{"formula": "rhombohedral FeCr3S8", "sg": "No. 148", "xc": "MACE-MPA-0 (machine-learned potential)", "ΔH_f [eV atom⁻¹]": -0.46}
{"formula": "tetragonal LaFe4Al8", "sg": "No. 139", "xc": "PBE", "ΔH_f [eV atom⁻¹]": -0.39}
{"formula": "cubic Ir2Sb", "sg": "No. 225", "xc": "MACE-MPA-0 (machine-learned potential)", "volume [Å3/atom]": 18.3}
{"formula": "PtCoO2", "sg": "R-3m", "case": "at 4.5 GPa", "xc": "PBEsol", "mean carrier speed at the Fermi energy [10⁵ m/s]": 6.067, "free-carrier plasma energy averaged over all directions [eV]": 4.625, "free-carrier plasma energy in the ab plane [eV]": 5.662, "(ρλ)_avg over directions [10⁻¹⁶ Ω m²]": 19.32, "ab-plane ρ × λ [10⁻¹⁶ Ω m²]": 12.89}
{"formula": "trigonal Zr2S3Te", "sg": "No. 156", "xc": "optB88-vdW", "remark": "doubtful: it includes the strain energy of another functional's geometry", "ΔH_f [eV atom⁻¹]": -1.43}
{"formula": "trigonal SiGe7", "sg": "No. 156", "xc": "PBEsol", "compression modulus [GPa]": 71}
{"formula": "NaCoF4", "sg": "Pbcn", "xc": "PBE+U", "ΔH_f [eV atom⁻¹]": -2.54}
{"formula": "wurtzite ZnSe", "xc": "PBE", "lowest zone-center optical phonon frequency (negative if imaginary) [cm⁻¹]": 52.59}
{"formula": "trigonal Hg2Zn4Se3Te3", "sg": "No. 156", "case": "strained +4.5% in shear between [11-20] and [0001]", "xc": "PBEsol", "computed E_g [eV]": 0.00}
{"formula": "tetragonal CeAlSn", "sg": "No. 109", "xc": "r2SCAN", "computed E_g [eV]": 0.00}
{"formula": "Co2BeGa", "sg": "Fm-3m", "case": "on the lattice of Co2MnGa", "xc": "PBEsol", "mean nearest-neighbour distance [angstrom]": 2.439, "avg. NN distance at the Be site (8 neighbors) [angstrom]": 2.439}
{"formula": "trigonal InGaSSe", "sg": "No. 164", "xc": "PBE+D3(BJ)", "volume [Å3/atom]": 25.2}
{"formula": "RuCoNi", "sg": "P21/m", "case": "+1.5% biaxial strain in the (100) plane", "xc": "PBEsol", "electronic DOS in a window of about ±0.2 eV centered on the Fermi energy [states/eV per atom]": 1.443, "spin polarisation near the Fermi level [%]": -16.49, "highest spin magnetic moment among all atomic sites [μ_B]": 1.156, "ΔE vs. the undeformed cell [meV atom⁻¹]": 7.505, "mean in-plane stress σ_∥ (positive = tensile) [GPa]": 6.917}
{"formula": "cubic Laves phase MgCu2", "case": "at 5 gigapascals", "xc": "SevenNet-0 (machine-learned potential)", "volume [Å3/atom]": 13.8, "lab value": "MgCu2 (Fd-3m) at ambient pressure: volume 14.42 Å³/atom (diffraction)"}
{"formula": "trigonal KAuSeO6", "sg": "No. 149", "xc": "PBEsol+D3", "volume [Å3/atom]": 14.5}
{"formula": "rhombohedral PbSi6C7", "sg": "No. 160", "case": "(0001) in-plane biaxial strain of -0.5%", "xc": "PBEsol", "perpendicular strain ε_⊥ along the (0001) normal [%]": 0.127}